We ran WC on ordered In0.5Al0.5P (space group P-4m2, No. 115) and found that its mean atomic volume is 23.1 Å^3/atom. When cinnabar-type mercury monoxide (+2.4% uniaxial strain parallel to [0001]) is calculated with HSE06+D3, the mean atomic volume is 17.5 Å^3/atom. Experiment gives unstrained HgO (Imm2) a volume of 16.13 Å³/atom (diffraction). We ran GFN1-xTB (tight binding) on ordered Si0.4375Ge0.5625 (space group P3m1, No. 156) (+2.4% uniaxial strain parallel to [0001]) and found that its mean atomic volume is 23.6 Å^3/atom. When Ag1 Al3 Ru4 Ti2 (space group P4mm, No. 99) is calculated with DFT (r2SCAN), the mean atomic volume is 14.4 Å^3/atom. When As1 Mg4 N6 P1 (space group Cm, No. 8) is calculated with DFT (r2SCAN), the mean atomic volume is 11.4 Å^3/atom. When Mn1 Pd1 Ti1 Zr1 (space group P4mm, No. 99) is calculated with DFT-PBEsol (remark: doubtful: it relaxed to a cell whose proportions differ from the given one's by over 8%), the mean atomic volume is 15.3 Å^3/atom. When As1 Bi1 La3 Sb1 (space group C2/c, No. 15) (under 1 GPa) is calculated with HISS+SOC, the mean atomic volume is 33.0 Å^3/atom. We ran OFR2 on Al2 Bi1 La1 O6 (space group I4mm, No. 107) and found that its mean atomic volume is 10.9 Å^3/atom. We ran mBEEF on Ag3 Pt1 (space group Pm-3m, No. 221) and found that its mean atomic volume is 16.5 Å^3/atom. When Ca3 S2 Te1 (space group P-3m1, No. 164) (-2.25% (0001) biaxial strain) is calculated with r²SCAN+D4, the mean atomic volume is 25.1 Å^3/atom. We ran DFT (r2SCAN) on Nb4 W1 (space group P-1, No. 2) and found that its mean atomic volume is 17.5 Å^3/atom. We ran SOGGA11 on ordered Sr0.5Ca0.5 (space group R-3m, No. 166) and found that its mean atomic volume is 58.2 Å^3/atom.